With r²SCAN, we obtain for RhCu5 (P4/mmm) (remark: without LO-TO splitting) a highest phonon wavenumber at q = 0 (without LO–TO splitting) of 256 cm-1.

With LDA+SOC, we obtain for cubic InPd (Pm-3m, cubic) (remark: without LO-TO splitting) a highest phonon wavenumber at q = 0 (without LO–TO splitting) of 151 cm-1.

With rVV10, we obtain for trigonal Hf3SSe4Te (P3m1, trigonal) (uniaxial strain ε = +0.5% along [11-20]) (remark: without LO-TO splitting) a highest phonon wavenumber at q = 0 (without LO–TO splitting) of 280 cm-1.

Calculations on In3NAs2 (P3m1) with r²SCAN (remark: without LO-TO splitting) yield a highest phonon wavenumber at q = 0 (without LO–TO splitting) of 528 cm-1.

With r²SCAN, we obtain for Zr4TiGa (P4/mmm) (remark: without LO-TO splitting) a highest phonon wavenumber at q = 0 (without LO–TO splitting) of 217 cm-1.

With PBEsol, we obtain for orthorhombic CaO3Zn2 (Immm, orthorhombic) (remark: without LO-TO splitting) a highest phonon wavenumber at q = 0 (without LO–TO splitting) of 631 cm-1.

Calculations on Co2NiMgN (P4/mmm) with PET-OMat-S (machine-learned potential) (remark: without LO-TO splitting) yield a highest phonon wavenumber at q = 0 (without LO–TO splitting) of 563 cm-1.

Calculations on CsAgHfF6 (P312) (+2.25% shear strain between [1-100] and [11-20]) with PBEsol (remark: without LO-TO splitting) yield a highest phonon wavenumber at q = 0 (without LO–TO splitting) of 566 cm-1.

Calculations on tetragonal BaLi2O4Ti (I-42m, tetragonal) with r²SCAN (remark: without LO-TO splitting) yield a highest phonon wavenumber at q = 0 (without LO–TO splitting) of 726 cm-1.

Calculations on tetragonal AsBi2N (P4/mmm, tetragonal) (in the Y2AsN lattice) with PET-OMat-S (machine-learned potential) (remark: without LO-TO splitting) yield a highest phonon wavenumber at q = 0 (without LO–TO splitting) of 184 cm-1.

With PBEsol, we obtain for cubic ordered ScAl0.5In0.5 (Fm-3m, cubic) (remark: without LO-TO splitting) a highest phonon wavenumber at q = 0 (without LO–TO splitting) of 253 cm-1.

Calculations on tetragonal PbSnTe4Zn2 (I-4, tetragonal) with PBEsol (remark: without LO-TO splitting) yield a highest phonon wavenumber at q = 0 (without LO–TO splitting) of 173 cm-1.

Calculations on tetragonal CdMg2S4Zn (I-42m, tetragonal) with r²SCAN (remark: without LO-TO splitting) yield a highest phonon wavenumber at q = 0 (without LO–TO splitting) of 348 cm-1.

Calculations on trigonal BaS3Sr2 (P-3m1, trigonal) with PBEsol (remark: without LO-TO splitting) yield a highest phonon wavenumber at q = 0 (without LO–TO splitting) of 255 cm-1.

Calculations on SeZn (uniaxial strain ε = +3% along [001]) with r²SCAN (remark: without LO-TO splitting) yield a highest phonon wavenumber at q = 0 (without LO–TO splitting) of 203 cm-1. As measured, unstrained SeZn (zinc blende, F-43m) has a highest zone-centre phonon of 205 cm⁻¹ (powder, 300 K, Raman scattering).

With HSE06, we obtain for monoclinic CdHg2S5SeZn3 (Cm, monoclinic) ((001) in-plane biaxial strain of +1.2%) (remark: without LO-TO splitting) a highest phonon wavenumber at q = 0 (without LO–TO splitting) of 311 cm-1.

Calculations on tetragonal Pd2Ta5 (I4/mmm, tetragonal) ((001) in-plane biaxial strain of +0.8%) with MACE-MPA-0 (machine-learned potential) (remark: without LO-TO splitting) yield a highest phonon wavenumber at q = 0 (without LO–TO splitting) of 156 cm-1.

Calculations on orthorhombic BrF5 (Cmc21, orthorhombic) (at 3 GPa) with r2SCAN+D3(BJ) (remark: without LO-TO splitting) yield a highest phonon wavenumber at q = 0 (without LO–TO splitting) of 689 cm-1.

Calculations on monoclinic AlLiO8Se2 (C2/m, monoclinic) with r²SCAN (remark: without LO-TO splitting) yield a highest phonon wavenumber at q = 0 (without LO–TO splitting) of 1000 cm-1.

With PET-MAD-S 1.6+D3(BJ) (machine-learned potential), we obtain for hexagonal AsIn3P2 (P63mc, hexagonal) (remark: without LO-TO splitting) a highest phonon wavenumber at q = 0 (without LO–TO splitting) of 332 cm-1.

With PET-OMat-S (machine-learned potential), we obtain for Ag2CdVS2Te2 (Fmm2) (remark: without LO-TO splitting) a highest phonon wavenumber at q = 0 (without LO–TO splitting) of 388 cm-1.

With PBEsol, we obtain for monoclinic AlAs3Ga3N (Pm, monoclinic) (remark: without LO-TO splitting) a highest phonon wavenumber at q = 0 (without LO–TO splitting) of 623 cm-1.

Calculations on trigonal In2N3Sc (P-3m1, trigonal) with r²SCAN (remark: without LO-TO splitting) yield a highest phonon wavenumber at q = 0 (without LO–TO splitting) of 603 cm-1.

With LDA, we obtain for wurtzite AsGa (P63mc, hexagonal) ((11-20) in-plane biaxial strain of -3%) (remark: without LO-TO splitting) a highest phonon wavenumber at q = 0 (without LO–TO splitting) of 285 cm-1. Experimentally, AsGa (P63mc) has a highest zone-centre phonon of 267 cm⁻¹ (nanostructure, Raman scattering at room temperature).

With MACE-MPA-0+D3(BJ) (machine-learned potential), we obtain for orthorhombic ISeY (Pmmn, orthorhombic) ((001) in-plane biaxial strain of -3%) (remark: without LO-TO splitting) a highest phonon wavenumber at q = 0 (without LO–TO splitting) of 231 cm-1.

Calculations on tetragonal BrLaO2Pb (I4mm, tetragonal) with r²SCAN (remark: without LO-TO splitting) yield a highest phonon wavenumber at q = 0 (without LO–TO splitting) of 433 cm-1.

Calculations on CrB-type YGe (Cmcm) with vdW-DF3-opt1 (remark: without LO-TO splitting) yield a highest phonon wavenumber at q = 0 (without LO–TO splitting) of 214 cm-1.

Calculations on InAlTe3 (Cc) with HSE06 (remark: without LO-TO splitting) yield a highest phonon wavenumber at q = 0 (without LO–TO splitting) of 351 cm-1.

With MACE-MPA-0 (machine-learned potential), we obtain for tetragonal CuRhZn4 (I4/mmm, tetragonal) (remark: without LO-TO splitting) a highest phonon wavenumber at q = 0 (without LO–TO splitting) of 270 cm-1.

Calculations on CdTe with PBEsol+D3 (remark: without LO-TO splitting) yield a highest phonon wavenumber at q = 0 (without LO–TO splitting) of 158 cm-1. As measured, it has a highest zone-centre phonon of 141 cm⁻¹ (Raman scattering).

Calculations on K2CoF2Br2 (C2/m) (+2% biaxial strain in the (001) plane, other dimensions held) with CHGNet 0.3.0 (machine-learned potential) (remark: without LO-TO splitting) yield a highest phonon wavenumber at q = 0 (without LO–TO splitting) of 373 cm-1.

Calculations on monoclinic F2PtTe (P21/m, monoclinic) with r2SCAN+rVV10 (remark: without LO-TO splitting) yield a highest phonon wavenumber at q = 0 (without LO–TO splitting) of 393 cm-1.